Compound  Symmetry  Theory  Remark  Cell volume per atom [Å³/atom]  expt.
TaNb₂Ge₆  C222  MACE-MPA-0 (machine-learned potential)  -  16.3  -
sc As  -  MACE-MPA-0 (machine-learned potential)  -  20.2  As (R-3m): volume = 21.30 Å³/atom (4 K, diffraction)
GeSi₂N₄  P2₁/m  PET-OMAD-S (machine-learned potential)  -  11.1  -
TaTiV₂Si₈  C222  PBEsol  -  13.3  -
Ga₂TeSe  R3̄m  PBEsol  -  22.1  -
CaBe₂Ge₂  P4/nmm  PET-OMAD-S (machine-learned potential)  -  15.5  volume = 16.03 Å³/atom (diffraction)
BaHfS₃  P3m1  PET-OMat-S (machine-learned potential)  -  25.5  -
CuPt-ordered Ga₂PAs  -  MACE-MPA-0 (machine-learned potential)  -  22.2  -
Zr₂CN  R3̄m  PBEsol  -  12.3  -
In₂ScGa₂AlN₆  Cm  SevenNet-l3i5 (machine-learned potential)  -  13.4  -
Sn3SiGe4  P-43m  PET-OMat-S (machine-learned potential)  -  27.8  -
TiW  P2₁/m  PET-MAD-S 1.6 (machine-learned potential)  -  16.2  -
fcc Ti  -  PBE  -  17.3  Ti (P63/mmc): volume = 17.64 Å³/atom (diffraction)
BaSrSi₄  I4̄m2  PBEsol  -  23.5  -
Zn₅S₃Se₂  R3m  PBEsol  -  20.4  -
SnSSe  P3m1  PBE+D3(BJ)  -  24.0  -
spinel ZnIn2O4  Fd-3m  PET-OMat-S (machine-learned potential)  -  13.2  -
In₂Ga₂P₃As  Cmm2  PBE+D3(BJ)-ATM  -  23.5  -
WMo  Pmm2  PBEsol  -  15.5  -
Ta₂NbGe₆  C222  PBE  -  16.4  -
Zn2AsBr  R3m  PET-OMAD-S+D3(BJ) (machine-learned potential)  -  23.5  -
ZnSnAsP  Cc  PET-OMat-S (machine-learned potential)  -  24.7  -
ScVAl₂Sb₂  F222  PET-OMat-S (machine-learned potential)  -  19.5  -
pyrochroite H₂MnO₂  -  LDA+U  not the ground state  8.1  volume = 8.20 Å³/atom (300 K, diffraction)